Q: What does DFT (PBEsol) give for La2Pd2PAsO2 (space group P4mm)?
A: The elastic stiffness coefficient c33 is 108.9 GPa, the elastic stiffness coefficient c44 is 41.23 GPa, the ν_VRH is 0.303, the polycrystalline longitudinal sound velocity is 4.585 km s⁻¹, the transverse elastic wave velocity in the polycrystal is 2.437 km s⁻¹ and the Debye temperature (elastic) is 311.1 K.

Task: estimate the vdW-DF-cx result for Co2CrTe4 (space group No. 111) (remark: not the ground state).
Answer: magnetization M 0.3 μB/atom

Q: What does r2SCAN meta-GGA give for CsNaHgS2 (space group No. 119)?
A: The V/N is 28 Å³/atom.

Q: What does DFT (PBEsol) give for Hg4SSe2Te (space group No. 115)?
A: The V/N is 29 Å³/atom.

Task: estimate the DFT (PBEsol) result for YAuF6 (space group No. 148) (remark: doubtful).
Answer: V/N 18 Å³/atom

Q: What does r2SCAN meta-GGA give for CaF2-type CoSi2 ((110) biaxial strain, ε = +1%)?
A: The intrinsic resistivity at 300 K is 9 μΩ·cm.
Experiment gives unstrained CoSi2 (fluorite, Fm-3m) a resistivity of 15 μΩ cm (298 K, approximate).

Q: What does HSE06 hybrid DFT give for Cu3Si2 (space group No. 12) (fixed Cu3Ga2 cell)?
A: The density of states within about 0.2 eV of the Fermi energy is 0.253 states/eV per atom.

Q: What does r2SCAN+D3(BJ) give for TeAsCl (space group No. 186)?
A: The E_form is -0.4 eV atom⁻¹.

Q: What does DFT (PBEsol) give for perovskite KZnF3 (20 GPa)?
A: The V/N is 11 Å³/atom.
Experiment gives KZnF3 (Pm-3m) at ambient pressure a volume of 13.29 Å³/atom (diffraction).

Task: estimate the TM result for Mo3Al2Si4 (space group C2) (remark: doubtful: it includes the strain energy of another functional's geometry).
Answer: E_form -0.6 eV atom⁻¹

Task: estimate the PBEsol+D3(BJ) result for Mg2CdZn2Se5 (space group No. 160) ((0001) biaxial strain, ε = +1%).
Answer: ΔE vs. the undeformed cell 1.404 meV atom⁻¹ and avg. in-plane stress (+ = tension) 0.904 GPa

Task: estimate the PBEsol+DMFT result for Ni2PtPd (space group No. 123).
Answer: largest long-lived d-shell local moment in the paramagnetic state 0.442 Bohr magnetons, largest instantaneous d-shell magnetic moment 1.065 Bohr magnetons and quasiparticle mass renormalization 1.975

Q: What does DFT (PBEsol) give for ScZrZn4Ga2 (space group P-6m2)?
A: The B0 is 97 GPa.

Q: What does r2SCAN+rVV10 give for CaZrPbO5 (space group No. 2) ([100] axis strained uniaxially by +2.4%)?
A: The ΔE vs. the undeformed cell is 3.532 meV atom⁻¹ and the axial stress under uniaxial loading (tensile positive) is 3.370 GPa.

Task: estimate the PET-OMat-S (machine-learned potential) result for Ag3Ga (space group No. 221) ((111)-plane biaxial strain: +1.6%, cell clamped out of plane).
Answer: ΔE vs. the undeformed cell 4.717 meV atom⁻¹ and avg. in-plane stress (+ = tension) 2.345 GPa

Q: What does HISS give for ZnAg3 (space group No. 47)?
A: The calculated energy band gap is 0.0 eV.

Task: estimate the r2SCAN meta-GGA result for orthorhombic Cu2GeSe3 ((001) biaxial strain, ε = +0.5%).
Answer: a-axis length 4.007 Å, lattice constant b 11.78 Å, c lattice constant 5.503 Å, crystallographic density Dx 5.581 g/cm3, average nearest-neighbour interatomic distance 2.390 Å and minimum first-shell coordination distance d_min of Ge 2.379 Å
Experimentally, Cu2GeSe3 (Imm2) has a = 5.55 Å (on the paper's own axes). Experimentally, unstrained Cu2GeSe3 (Imm2) has a density of 5.57 g/cm³.

Task: estimate the HSE06+D3(BJ) result for 1T-TaTe2 (space group No. 164).
Answer: V/N 24 Å³/atom
When TaTe2 (C2/m) is measured, the volume is 26.32 Å³/atom (diffraction).

Q: What does DFT (PBEsol) give for Zr4BN3 (space group No. 221)?
A: The lowest zone-center optical phonon frequency (negative if imaginary) is 204.9 1/cm.

Q: What does optB86b-vdW give for Mg2AlSn (space group No. 139)?
A: The basal-plane resistivity scaling figure of merit (ρ0λ) is 7.209 10⁻¹⁶ Ω m² and the ρλ along the c-axis is 9.853 10⁻¹⁶ Ω m².

Q: What does HSE06 hybrid DFT give for CoAl3 (space group P4/mmm) (on the lattice of TiAl3)?
A: The density of states within about 0.2 eV of the Fermi energy is 0.269 states/eV per atom and the average Fermi velocity is 9.313 10⁵ m/s.

Task: estimate the r2SCAN+D3(BJ) result for Sn2SSeTe2 (space group No. 156) ((0001)-plane biaxial strain: +2%, cell clamped out of plane) (remark: without LO-TO splitting).
Answer: highest phonon wavenumber at q = 0 (without LO–TO splitting) 265 1/cm

Task: estimate the PET-OMAD-S (machine-learned potential) result for Y4In3GaSe2 (space group No. 6).
Answer: B0 68 GPa

Task: estimate the r2SCAN meta-GGA result for Ti2Rh2Co3Ni (space group No. 69) ([001] axis strained uniaxially by -1.2%) (remark: without LO-TO splitting).
Answer: highest phonon wavenumber at q = 0 (without LO–TO splitting) 295 1/cm

Q: What does HSE06 hybrid DFT give for Ti3MoCN3 (space group R3m)?
A: The calculated energy band gap is 0.0 eV.

Q: What does TM give for CsInO2 (space group No. 166)?
A: The V/N is 17 Å³/atom.

Q: What does r2SCAN meta-GGA give for CaZrGeO5 (space group C2/c) (+0.8% biaxial strain in the (001) plane)?
A: The static relative permittivity is 23.

Task: estimate the r2SCAN meta-GGA result for MgCd2Zn2S5 (space group Imm2).
Answer: average electron effective mass 0.21 mₑ

Task: estimate the r2SCAN+rVV10 result for ScSbO4 (space group No. 14).
Answer: calculated energy band gap 2.9 eV

Q: What does r2SCAN-L give for OsHBr6 (space group No. 12) (2 GPa)?
A: The magnetization M is 0.0 μB/atom.

Task: estimate the vdW-DF-cx result for LaFeCo2 (space group No. 166).
Answer: calculated energy band gap 0.0 eV

Q: What does HSE06 hybrid DFT give for LuC8 (space group No. 191)?
A: The calculated energy band gap is 0.0 eV.